First-principles data

Boltzmann equation in PET-MAD, on a structure that the potential relaxed and DFT didn't run on CdS (space group F-43m), temperature: 300 finished: average lattice thermal conductivity at 300 K from the Boltzmann transport equation with a machine-learned potential = 14.21 W/m·K, lattice thermal conductivity along the most conductive direction at 300 K from the Boltzmann transport equation with a machine-learned potential = 14.21 W/m·K, lowest principal lattice thermal conductivity (LTC) at 300 K from a phonon BTE calculation with a machine learning potential (MLP) = 14.21 W/m·K, max-to-min anisotropy ratio of the phonon thermal conductivity at 300 K from BTE calculations with a machine-learned force field = 1.00, MLIP-BTE average κ_lat at 300 K with no isotope scattering = 14.93 W/m·K, average phonon linewidth as a percentage of frequency at 300 K from a BTE calculation with a machine learning potential (MLP) = 1.02 % [lab value: CdS (P63mc): thermal conductivity 15.9 W/(m K) (287 K)]
r2SCAN+rVV10 run on triclinic H2Se4O9 (space group P-1) finished: ρ = 3.72 g/cc, energy relative to the most stable decomposition products = 25 meV/atom, cohesive energy = 3.51 eV/atom
rev-vdW-DF2 run on thallium(I) fluoride-I finished: E_form = -1.8 eV/atom [lab value: TlF (Pbcm): formation enthalpy -324.7 kJ/mol (298 K)]
r2SCAN+U run on rhombohedral LuMgFeO4 (space group R3m) finished: shear modulus μ = 70 GPa, Young's modulus (Y) = 183 GPa
r2SCAN+rVV10 run on hexagonal GST-147 finished: ρ = 6.35 g/cc, energy relative to the most stable decomposition products = 2 meV/atom, cohesive energy = 2.85 eV/atom [lab value: density 6.503 g/cm³ (trigonal, calculated from lattice parameters)]
r2SCAN+D4 run on trigonal Si2As2Te5 (space group P-3m1) finished: ρ = 5.90 g/cc, energy relative to the most stable decomposition products = 186 meV/atom, DOS at EF = 0.06 per eV per atom
r2SCAN+rVV10 run on monoclinic PbAuF5 (space group C2/c) finished: shear modulus μ = 10 GPa, Young's modulus (Y) = 26 GPa
r2SCAN run on orthorhombic Ni2Pt (space group Immm) finished: cell volume per atom = 12 Å³/atom
r2SCAN run on monoclinic LaMg5Sb9Se9S11 (space group Cm), (10-1) slab finished: surface energy γ = 0.2 J m-2
Boltzmann equation in r2SCAN+rVV10, with Mg's mass set to 60 run on pyrite-type magnesium ditelluride (space group Pa-3), temperature: 300, mass of: Mg, mass: 60.0 finished: Tr(κph)/3 at T = 300 K from the phonon Boltzmann equation at the r2SCAN level, with one atomic species assigned a different mass = 2.79 W/m·K, lattice thermal conductivity along the most conductive direction at 300 K (BTE, r2SCAN, atomic mass of one element changed) = 2.79 W/m·K, minimum over directions of the lattice thermal conductivity κl at 300 K from r2SCAN Boltzmann transport with mass substitution on one element = 2.79 W/m·K, ratio of κph along the most conductive direction to that along the least conductive at 300 K with one element assigned a different mass (Boltzmann transport, r²SCAN meta-GGA) = 1.00, orientationally averaged lattice thermal conductivity κl at 300 K with monoisotopic elements and mass substitution on one species (Peierls–Boltzmann equation, r2SCAN) = 2.84 W/m·K, average frequency-normalised phonon broadening at 300 K from Boltzmann transport in r2SCAN with a modified mass for one element = 1.87 %
HSE06 run on Cu2GaBS4 (space group Pna21) finished: calculated direct gap Eg^dir = 2.66 eV
r2SCAN+U run on orthorhombic gadolinium orthoferrite (space group Pnma) (remark: without LO-TO splitting) finished: highest optical phonon frequency at Γ = 649 cm⁻¹ [lab value: highest zone-centre phonon 640.5 cm⁻¹ (powder, 80 K, Raman)]
r2SCAN run on monoclinic Sc9Ti3Mo8Ge4Si12 (space group Pm) finished: ρ = 5.56 g/cc, energy relative to the most stable decomposition products = 47 meV/atom, cohesive energy = 5.38 eV/atom, DOS at EF = 0.33 per eV per atom
r2SCAN run on trigonal AlGe2Si2As (space group P3m1), (11-20) slab finished: IP = 5.0 eV
a fit to the RPA's screening (on r2SCAN's bands) run on tetragonal perovskite TiSnO3 (space group P4mm) finished: range-separation parameter = 1.37 Å⁻¹
HSE06 run on CaLaHOCl2 (space group P4/nmm) finished: calculated energy band gap = 5.1 eV
HSE06+D3 run on KTiNbO5 (space group Pnma) finished: E_form = -2.8 eV/atom
r2SCAN+rVV10 run on hexagonal ordered AlAs0.25P0.75 (space group P63mc) finished: E_form = -0.7 eV/atom
r2SCAN run on cubic VMnFeSi (space group F-43m) finished: ρ = 7.25 g/cc, energy relative to the most stable decomposition products = -29 meV/atom, cohesive energy = 4.72 eV/atom
r2SCAN+rVV10 run on (NO)(AsF6) (space group Pa-3) finished: ρ = 3.27 g/cc, cohesive energy = 3.58 eV/atom
r2SCAN run on tetragonal Hf2TiRhIr2BiSb2 (space group I-4m2) finished: E_form = -0.9 eV/atom
r2SCAN run on type-II clathrate silicon, (331) slab finished: surface energy γ = 1.2 J m-2 [lab value: Si (phase not stated): surface energy 1.8 J/m² (single crystal, 77 K, fracture surface energy, in liquid N2, cleavage fracture)]
r2SCAN+rVV10 run on half-Heusler HfIrBi finished: calculated energy band gap = 0.0 eV
Meep, on r2SCAN with the gap of HSE06 run on cubic ZrPtGe (space group F-43m) finished: WGP extinction ratio at 365 nm = 48.4 dB, wire-grid transmission for the passed polarisation at 365 nm = 58 %